Calculated properties

Compound & Symmetry & System & experiment & Method & Remark & Transverse speed of sound in a polycrystal [km/s] & Elastic Debye temperature [K] \\
\hline
Be$_{3}$VO$_{4}$ & Pm-3m & - & - & DFT (PBEsol) & - & 5.189 & 889.6 \\
Al3AsSb2 & I-4m2 & - & - & PBE+D3 & - & 2.875 & 315.1 \\
ordered PbZr$_{0.5}$Ti$_{0.5}$O$_{3}$ & Pmm2 & - & - & BLYP & doubtful: it relaxed to a cell whose proportions differ from the given one's by over 8% & 1.972 & 262.5 \\
rutile HfO2 & P42/mnm & - & HfO2 (P21/c): Debye temperature 484 K (polycrystal, from elastic constants, from sonic-resonance elastic moduli) & DFT (PBE) & - & 3.373 & 480.2 \\
Pb2ZrGeO6 & Amm2 & - & - & r2SCAN+rVV10 & - & 2.428 & 339.3 \\
Al$_{3}$PN$_{2}$ & Cmc2$_{1}$ & - & - & DFT (PBEsol) & - & 5.153 & 726.8 \\
δ′-niobium nitride & P6$_{3}$/mmc & started as NiAs type & NbN (hexagonal epsilon-NbN, P63/mmc): transverse speed of sound 4.91 km/s (ceramic, 300 K, ultrasonic interferometry), Debye temperature 738 K (ceramic, 300 K, from elastic constants, ultrasonic interferometry) & DFT (r2SCAN) & - & 4.701 & 703.3 \\
HfTi$_{2}$N$_{3}$ & C2/m & C2/m order & - & PET-OMat-S (machine-learned potential) & - & 4.122 & 625.5 \\
SiGe & P21 & - & - & DFT (r2SCAN) & - & 3.814 & 464.4 \\
ordered Ga$_{0.5}$Al$_{0.5}$P$_{0.5}$Sb$_{0.5}$ & Pmm2 & - & - & DFT (PBEsol) & - & 2.955 & 337.8 \\
α-aluminum & - & - & transverse speed of sound 3100 m/s (fcc, 293 K), Debye temperature 420 K (cubic) & PBE+D3 & - & 3.620 & 478.0 \\
beta-strontium disilicide & - & - & SrSi2 (P4332): Debye temperature 380 K (polycrystal, from elastic constants, quoted from Hashimoto et al.) & DFT (r2SCAN) & - & 3.364 & 390.9 \\